Formula  Space group  Case  experimental value  Functional  Remark  Result
rhombohedral CdZnSeTe  R3m, No. 160  -  -  optB88-vdW  -  cell volume per atom 30 Å³ per atom
cubic LuYAl2O6  Fm-3m, No. 225  -  -  PBEsol  -  cell volume per atom 10 Å³ per atom
orthorhombic Ba2CaTi3O9  Cmmm, No. 65  shear strain of +2.4% between the [001] and [100] directions  -  PBEsol  doubtful  orientationally averaged effective hole mass (harmonic average) 1.184 m₀
rhombohedral Hf2WMo2C5  R-3m, No. 166  -2% biaxial strain parallel to (0001)  -  PBEsol  -  unit-cell parameter a 3.089 Å; c-axis length 38.88 Å; density 12.29 g cm⁻³; average nearest-neighbor distance 2.184 Å; shortest C–neighbor distance in the first coordination shell 2.158 Å; maximum first-shell C–neighbour separation r_max 2.262 Å
Si2CO6  C2  -2.4% uniaxial strain along [010]  -  LDA  -  cell volume per atom 10 Å³ per atom
rhombohedral WSSe  R3m, No. 160  -0.75% biaxial strain parallel to (0001)  -  GFN1-xTB (tight binding)  -  cell volume per atom 17 Å³ per atom
monoclinic CoIrRu2CuAl5  Pm, No. 6  -  -  PBEsol  -  cell volume per atom 13 Å³ per atom
orthorhombic Cu3CoNi2P3  Amm2, No. 38  -1.5% biaxial strain parallel to (010)  -  vdW-DF-C09  -  theoretical E_gap 0.0 eV
orthorhombic BaSrZrSnO6  Pmmm, No. 47  -  -  rVV10+U  -  softest optical mode frequency at q = 0 (negative if unstable) -91.56 cm⁻¹
monoclinic ordered GaSe0.875S0.125  Cm, No. 8  shear strain of +2.25% between the [100] and [010] directions  -  PBE+D3(BJ)  -  energy relative to the unstrained structure 1.334 meV atom⁻¹; σ_shear 0.790 GPa
tetragonal BaPbHf2O6  P4/mmm, No. 123  +0.75% biaxial strain parallel to (110)  -  PBEsol  -  cell volume per atom 14 Å³ per atom
orthorhombic Nb3B4  Immm, No. 71  -1% biaxial strain parallel to (001)  unstrained Nb3B4 (Immm): band gap 0 eV (metallic, no gap)  PBE  -  theoretical E_gap 0.0 eV
TiSe2  -  sheet  -  PBEsol  -  average nearest-neighbor distance 2.532 Å; z_max − z_min of the atomic positions 3.110 Å; unit-cell parameter a 3.462 Å; average Ti-site bond length (6 nearest neighbors) 2.532 Å
tetragonal W2CoNi  P4/mmm, No. 123  -  -  LDA  not the ground state; doubtful  cell volume per atom 13 Å³ per atom
perovskite potassium tantalate  -  -3% biaxial strain parallel to (001)  unstrained KTaO3 (Pm-3m): smallest direct gap 4.15 eV (295 K, spectroscopic ellipsometry)  PBEsol  -  theoretical direct band gap 2.744 eV
hexagonal ordered Sn1.5Si1.5P4  P-6, No. 174  1 GPa  -  LDA  -  theoretical E_gap 0.0 eV